GGA-PBE run on cubic AlAg in #221 finished: energy of formation = 0.03 eV per atom
GGA-PBE run on triclinic Mg4SnGeSi2N8 in #1 (remark: doubtful: it includes the strain energy of another functional's geometry) finished: energy of formation = -0.76 eV per atom
GGA-PBEsol run on orthorhombic Sc2GaN3 in #71 (remark: without LO-TO splitting) finished: top optical phonon = 596 cm⁻¹
PET-OMat-S (machine-learned potential) run on monoclinic ordered Hf0.5Ti0.5O2 in #4, +1.6% biaxial strain in the (001) plane finished: volume = 11.0 Å³ per atom
MACE-MPA-0 (machine-learned potential) run on hexagonal In2GaAlS6 in #187 finished: shear modulus (Hill average) = 30.59 GPa, Young's modulus (Hill average) = 81.63 GPa, elastic constant C11 = 119.6 GPa, elastic constant C12 = 80.50 GPa, elastic constant C13 = 47.05 GPa, elastic constant C33 = 149.8 GPa
GGA-PBE run on zincblende niobium mononitride in #216 finished: volume = 13.5 Å³ per atom [measured: NbN (Fm-3m): volume = 10.57 Å³/atom (diffraction)]
PET-OMat-S (machine-learned potential) run on rhombohedral BaAg2Pb in #166 finished: bulk modulus = 31 GPa
GW (G0W0@PBE) run on rhombohedral gallium(III) phosphide (GaP) in #166 finished: calculated smallest direct gap = 1.875 eV [measured: GaP (zincblende, F-43m): smallest direct gap = 2.78 eV (300 K, at zone centre)]
GGA-PBE run on Ti2W2AlC3 in P3m1, +1% uniaxial strain along [0001] finished: density of states within about 0.4 eV of the Fermi level = 0.300 states/eV per atom, energy relative to the unstrained cell = 1.079 meV/atom, uniaxial stress, positive in tension = 3.008 GPa
GGA-PBE run on HfWO4 in P4/mmm, +2% biaxial strain in the (110) plane finished: volume = 10.9 Å³ per atom
GFN1-xTB (tight binding) run on rhombohedral ordered Si0.5Ge0.2Sn0.3 in #160 (remark: without LO-TO splitting) finished: top optical phonon = 399 cm⁻¹
r²SCAN run on tetragonal aluminium niobate (AlNbO4) in #115 (remark: doubtful) finished: mean electron mass = 0.75 electron masses
TPSS run on tetragonal ZrTi3Nb2N6 in #123 finished: density of states within about 0.4 eV of the Fermi level = 0.438 states/eV per atom
r²SCAN+rVV10 run on trigonal ordered W0.5Mo0.5Te2 in #164 finished: calculated smallest direct gap = 0.960 eV
GGA-PBEsol run on tetragonal BaPbTi2O6 in #107 finished: hole mass (harmonic mean over directions) = 0.855 m_e
r²SCAN run on CsLaNb2O7 in P4/mmm finished: lattice constant a = 3.900 Å, lattice constant c = 11.36 Å, density = 5.474 g/cm³, mean distance to the nearest neighbour = 2.113 Å [measured: a = 3.908, c = 11.16 Å (296 K, diffraction)]